DFT results

Task: estimate the PBEsol result for InAlS$_3$ (indium aluminum sulfide) (R3c) (-1.5% [0001] uniaxial strain).
Answer: E(ε) − E(0) 1.542 meV per atom and uniaxial stress (+ tensile, − compressive) -1.701 GPa

Q: What does PBEsol give for ZnPdCuSn (I-4m2)?
A: The Debye temperature from elastic constants is 258.2 K.

Task: estimate the r2SCAN result for Cd$_4$SSe$_3$ (R-3m).
Answer: average volume per atom 22.3 Å3/atom

Q: What does vdW-DF3-opt1 give for Sc2Rh6B (Fm-3m)?
A: The DOS near E$_F$ (about ±0.2 eV) is 0.625 states/eV per atom.

Task: estimate the HSE06 result for Pt$_3$AuZn$_2$ intermetallic (P4/mmm).
Answer: DOS near E$_F$ (about ±0.4 eV) 0.241 states/eV per atom

Q: What does r2SCAN give for ilmenite-type LiNbO$_3$?
A: The unit-cell edge length a is 5.209 Å, the unit-cell edge length c is 14.22 Å, the mass density is 4.409 g/cc and the mean nearest-neighbour (NN) spacing is 1.936 Å.
As measured, LiNbO3 (R-3) has a = 5.212, c = 14.356 Å (powder, Powder X-ray Rietveld refinement). As measured, LiNbO3 (point group 3m, R3c) has a density of 4.7 g/cm³ (single crystal).

Task: estimate the r2SCAN+SOC result for TaMo$_7$ intermetallic (P4/mmm).
Answer: calculated E$_g$ 0.00 eV

Q: What does optB88-vdW give for CaRhPtO$_6$ (calcium rhodium platinum oxide) (P312)?
A: The total magnetic moment per atom is 0.32 μB/atom.

Q: What does PET-OMAD-S (machine-learned potential) give for In$_2$BSb$_3$ (I-4m2)?
A: The compression modulus is 55 GPa.

Q: What does r2SCAN+rVV10 give for PtN2 (Pa-3) (-0.75% uniaxial strain along [001])?
A: The calculated E$_g$ is 1.65 eV.

Q: What does r2SCAN give for LuCoPO (P4/nmm) (-0.75% (001) biaxial strain)?
A: The lowest optical phonon frequency at Γ (imaginary shown as negative) is 67.30 cm-1.

Task: estimate the HSEsol result for MgYZn2Pb (I-4m2).
Answer: DOS near E$_F$ (about ±0.2 eV) 0.184 states/eV per atom

Q: What does rVV10 give for P$_3$Cl (Cmc2$_1$)?
A: The calculated E$_g$ is 0.00 eV.

Task: estimate the PBEsol result for HfTiN (P4/nmm).
Answer: basal-plane resistivity scaling figure of merit (ρ$_{0λ}$) 9.254 10⁻¹⁶ Ω m², product of resistivity and electron mean free path along the c direction 55.73 10⁻¹⁶ Ω m², Hill-averaged Poisson ratio 0.253, longitudinal acoustic velocity (polycrystalline average) 6.008 km s⁻¹, speed of sound (shear waves, polycrystal) 3.456 km s⁻¹ and Debye temperature from elastic constants 480.8 K

Task: estimate the HSE06 result for YAgTeSe (Cmm2).
Answer: calculated E$_g$ 1.41 eV

Q: What does HSE06 give for BaCu2SnS3Se (P1)?
A: The calculated E$_g$ is 2.13 eV.
In the lab, BaCu2SnS3Se (P31) shows a band gap of 1.8 eV.

Q: What does r2SCAN give for CsInS$_2$ (cesium indium sulfide) (R-3m)?
A: The directionally averaged hole effective mass (harmonic mean) is 0.741 m_e.

Task: estimate the optB86b-vdW result for Cr7Ge (Pm-3) (+1% biaxial strain in the (001) plane).
Answer: DOS near E$_F$ (about ±0.2 eV) 0.949 states/eV per atom, E(ε) − E(0) 3.559 meV per atom and mean in-plane stress σ$_∥$ (positive = tensile) 4.785 GPa

Q: What does TM give for Ta$_4$Mo$_3$ intermetallic (P6/mmm)?
A: The DOS near E$_F$ (about ±0.4 eV) is 0.810 states/eV per atom.

Q: What does r2SCAN give for Sr2CuO2I (R-3m)?
A: The mass density is 4.575 g/cc, the mean nearest-neighbour (NN) spacing is 2.294 Å, the unit-cell edge length a is 4.108 Å, the unit-cell edge length c is 29.63 Å and the avg. NN distance at the I site (6 neighbors) is 3.467 Å.

Q: What does LDA give for Cu$_2$TlGaSe$_4$ (copper thallium gallium selenide) (I-42m)?
A: The compression modulus is 68 GPa.

Task: estimate the PBEsol result for BaRh$_3$B$_2$ (barium rhodium boride) (P6/mmm).
Answer: DOS near E$_F$ (about ±0.2 eV) 0.304 states/eV per atom, VRH shear modulus G 100.9 GPa, Hill Young's modulus E$_H$ 258.2 GPa, single-crystal elastic constant C11 333.2 GPa, single-crystal elastic constant C12 130.2 GPa and single-crystal elastic constant C13 108.1 GPa

Task: estimate the r2SCAN result for NbMoSi4 (C2/m) (at 1.5 GPa).
Answer: average volume per atom 13.9 Å3/atom

Task: estimate the MACE-MPA-0 (machine-learned potential) result for Cu$_2$InGaTe$_4$ (copper indium gallium telluride) (I-4) (+1.5% (110) biaxial strain).
Answer: average volume per atom 30.4 Å3/atom